Computed values

SnHfPb$_{2}$O$_{6}$ (Pmm2, orthorhombic) / r2SCAN / formation energy from the elements: -2.16 eV/atom
AlIn$_{2}$Sb$_{3}$ (Cm, monoclinic), ordered, space group Cm, 39% unlike pairs / PET-OMat-S (machine-learned potential) / energy relative to the Cm ordering with 44% unlike pairs: -3.103 meV atom⁻¹
SnVSe$_{4}$, 2D sheet, uniaxially strained by +2% along a shortest lattice vector / PBEsol / resulting in-plane strain in the transverse direction: -0.293 %
tin monosulfide (Pnma, orthorhombic) / GW (G0W0@PBE) (remark: doubtful: the k-points may have missed a band edge, or a crossing of bands) / calculated band gap: 0.85 eV [observed: band gap = 1.08 eV (orthorhombic, single crystal, 300 K, indirect, optical absorption)]
ordered Sn$_{0.5}$Ge$_{0.5}$O$_{2}$ (P-42$_{1}$m, tetragonal) / PBEsol / formation energy from the elements: -1.73 eV/atom
Ga$_{2}$AlInN$_{3}$P (Pm, monoclinic), -1% biaxial strain parallel to (001) / r2SCAN / a-axis lattice constant: 5.572 Å / lattice parameter b: 3.395 Å / lattice parameter c: 5.932 Å / mass density: 5.243 g cm⁻³ / avg. NN distance r$_{NN}$: 2.006 Å / shortest In–neighbor distance in the first coordination shell: 2.113 Å
3C-silicon carbide (F-43m, cubic), (110) in-plane biaxial strain of +2.25%, no out-of-plane cell relaxation / PBEsol / average high-frequency dielectric constant: 7.255 / orientationally averaged refractive index in the long-wavelength limit: 2.693 [observed: unstrained SiC (F-43m): electronic permittivity = 6.52; unstrained SiC (cubic, F-43m): refractive index = 2.65 (at 589 nm)]
hcp magnesium / PBEsol / average DOS within approximately ±0.2 eV of the Fermi level: 0.407 states/eV per atom / mean Fermi velocity ⟨v$_{F}$⟩: 9.608 10⁵ m/s / T$_{m}$: 922.0 K [observed: melting point = 650 °C (>99% pure)]
AuCu$_{2}$Zr (Fm-3m, cubic) / LDA (remark: doubtful: it includes the strain energy of another functional's geometry) / formation energy from the elements: -0.28 eV/atom
In$_{5}$Cu$_{2}$ (I4/mmm, tetragonal), at a pressure of 8 GPa / r2SCAN / average DOS within approximately ±0.2 eV of the Fermi level: 0.350 states/eV per atom
NaNO2 (Imm2), +1.6% uniaxial strain along [001], other dimensions held / MACE-MPA-0+D3(BJ) (machine-learned potential) / energy relative to the unstrained structure: 0.737 meV atom⁻¹ / stress along the uniaxial loading direction (positive for tension): 1.061 GPa
CdCsI$_{2}$Br (C2, monoclinic) / MACE-MPA-0 (machine-learned potential) / highest zone-center phonon frequency of the computed cell: 134.3 cm^-1 / energy relative to the Pmmm ordering: -1.062 meV atom⁻¹